Compound & Space group & System & Method & Remark & Result & observed \\
\hline
InGa2Sb3 & P63mc, hexagonal & - & GGA-PBEsol & without LO-TO splitting & ω_max(Γ) 208 cm^-1 & - \\
ordered In0.5Al0.5Sn & P4/mmm, tetragonal & - & HSE & - & electronic DOS in a window of about ±0.2 eV centered on the Fermi energy 0.421 states/eV per atom; average Fermi velocity 11.77 10⁵ m/s & - \\
NaCu2PSe3S & Cm, monoclinic & - & GGA-PBEsol & - & formation energy per atom -0.37 eV atom⁻¹ & - \\
MgAlGaO4 & Imma, orthorhombic & - & r²SCAN & - & min. optical phonon freq. at Γ (imag. as negative) 210.9 cm^-1; κl,avg (300 K) 39.92 W m-1 K-1; κl,avg (300 K, no isotope scattering) 40.80 W m-1 K-1 & - \\
ordered In0.75Al0.25As0.75Sb0.25 & Pmm2, orthorhombic & - & LDA & - & min. optical phonon freq. at Γ (imag. as negative) 49.68 cm^-1 & - \\
InScGaAl2N5 & Cm & - & LDA & doubtful: it includes the strain energy of another functional's geometry & formation energy per atom -1.25 eV atom⁻¹ & - \\
InGaTe2 & P3m1 & -2.4% biaxial strain in the (0001) plane & r2SCAN+D3(BJ) & - & ΔE vs. the undeformed cell 9.890 meV/atom; ⟨σ∥⟩ (tension positive) -2.076 GPa & - \\
kesterite-type Cu2MnGeS4 & - & - & GGA-PBEsol & - & bulk modulus B0 82 GPa & - \\
Sc2OSeF2 & R-3m & - & HSE & - & formation energy per atom -3.28 eV atom⁻¹ & - \\
YB2 & I4/mmm & on the lattice of YC2 & PET-OMAD-S (machine-learned potential) & without LO-TO splitting & ω_max(Γ) 1212 cm^-1 & - \\
NiPSe3 & C2/m & +3.6% biaxial strain in the (001) plane & r²SCAN & not the ground state & net magnetic moment μ 0.40 μB/atom & - \\
La2LuScO6 & P-6m2, hexagonal & - & GGA-PBEsol & without LO-TO splitting & ω_max(Γ) 642 cm^-1 & - \\
Ga2Al2AsN3 & P3m1, trigonal & - & SCAN+rVV10 & doubtful: it includes the strain energy of another functional's geometry & formation energy per atom -0.88 eV atom⁻¹ & - \\
Ga2Se2Te & Immm, orthorhombic & - & LDA & - & cell volume per atom 23.3 Å³ per atom & Ga2Se2Te (I41md): volume = 28.26 Å³/atom (diffraction) \\
AgSeO3 & P21/m, monoclinic & +4.5% isotropic strain within the (001) plane & HSE & - & first-shell O bond distance (max.) 1.944 Å; relative change in the (001) interplanar spacing -2.139 % & - \\
Zr2SnGeO8 & Cmmm & - & GGA-PBEsol & - & polycrystalline shear wave velocity 4.098 km s⁻¹; elastic Debye temperature θD 598.0 K & - \\
LaLu3S8 & P1, triclinic & - & r²SCAN & without LO-TO splitting & ω_max(Γ) 513 cm^-1 & - \\
Mg6La4CuAg & Fmm2, orthorhombic & - & SevenNet-l3i5 (machine-learned potential) & doubtful: it relaxed to a cell whose proportions differ from the given one's by over 8% & formation energy per atom -0.12 eV atom⁻¹ & - \\
Sb4SSe5 & C2/m & - & GGA-PBEsol & - & formation energy per atom -0.20 eV atom⁻¹ & - \\
PbSn2SSe2 & P-3m1, trigonal & - & PET-MAD-S 1.6 (machine-learned potential) & - & c44 37.23 GPa; νH 0.287; polycrystalline longitudinal elastic wave velocity vl 3.589 km s⁻¹; polycrystalline shear wave velocity 1.962 km s⁻¹; elastic Debye temperature θD 216.5 K & - \\
ordered Ga0.875Al0.125N & P3m1, trigonal & - & r²SCAN & without LO-TO splitting & ω_max(Γ) 804 cm^-1 & - \\
SnC & P42/mnm & +1% uniaxial strain along [001], other dimensions held & HSE & doubtful: the pseudopotential, basis or grid may have caused an error & calculated bandgap energy 2.45 eV & - \\
ZrGa2 & P6/mmm, hexagonal & +1.5% shear, axes [0001] and [11-20] & r²SCAN & - & electronic DOS in a window of about ±0.2 eV centered on the Fermi energy 0.168 states/eV per atom; ΔE vs. the undeformed cell 1.044 meV/atom; shear stress 1.260 GPa & - \\
Sc3Cu2Zn & P4/mmm & -1% uniaxial strain along [110] & r2SCAN+D3(BJ)-ATM & - & electronic DOS in a window of about ±0.2 eV centered on the Fermi energy 0.622 states/eV per atom; ΔE vs. the undeformed cell 0.626 meV/atom; σ (uniaxial, tension positive) -1.308 GPa & - \\